Calculated properties

## PtTe (#63)
HSE results
volume: 21.5 Å³ per atom
experiment: PtTe (P63/mmc): volume = 19.93 Å³/atom (diffraction)

## TiHfNS (#186)
GGA-PBEsol results
volume: 13.0 Å³ per atom

## Sc2Se3 (Pnma)
vdW-DF3-opt1 results
volume: 20.6 Å³ per atom

## ZnAgCa2 (#123)
GGA-PBEsol results
volume: 23.9 Å³ per atom

## Ba2TlKBr6 (#146)
rev-vdW-DF2 results
volume: 42.8 Å³ per atom

## PtSnTe3S (P3m1)
HSE06+D3(BJ) results
volume: 24.1 Å³ per atom

## ZrAuGe2 (P4/mmm)
LAK results
volume: 18.6 Å³ per atom

## MgRbAsBr6 (#149)
r2SCAN+SOC results
volume: 35.3 Å³ per atom

## CsCl-type potassium hydride
HSE results
volume: 19.5 Å³ per atom
experiment: KH (Fm-3m): volume = 23.15 Å³/atom (diffraction)

## Zn3HgMg2S6 (#156)
GGA-PBEsol results
volume: 21.3 Å³ per atom

## GePb2Te3 (#164), pressure: 4 GPa
GGA-PBEsol results
volume: 28.6 Å³ per atom

## TiMoN (Pmn21)
r2SCAN+SOC results
volume: 12.0 Å³ per atom

## In2SeS (#156)
rVV10 results
volume: 28.9 Å³ per atom

## GaIn2As3 (#44)
PET-OMAD-S (machine-learned potential) results
volume: 26.3 Å³ per atom

## Ir5Cr (#65)
MACE-MPA-0 (machine-learned potential) results
volume: 14.2 Å³ per atom

## Bi2ScAsSe4Te2 (#8)
PET-OMAD-S+D3(BJ) (machine-learned potential) results
volume: 25.5 Å³ per atom

## In2Ga2P3Sb (Amm2)
PET-MAD-S 1.6 (machine-learned potential) results
volume: 25.0 Å³ per atom

## BaSr2CaTe4 (P2/m)
rMS-RPBEl results
volume: 39.5 Å³ per atom

## Sn2TiZr2Hf3 (#69)
GGA-PBEsol results
volume: 20.6 Å³ per atom

## La2SbSe (#12)
mBEEF results
volume: 31.6 Å³ per atom

## Al2In3P4Sb (R3m)
r²SCAN results
volume: 25.2 Å³ per atom

## Ga2InZnBa (#44)
vdW-DF-cx results
volume: 23.7 Å³ per atom

## IrTa7 (#139)
SevenNet-0 (machine-learned potential) results
volume: 17.6 Å³ per atom

## Cd2SnSe2Te (C2/m)
HSE results
volume: 26.1 Å³ per atom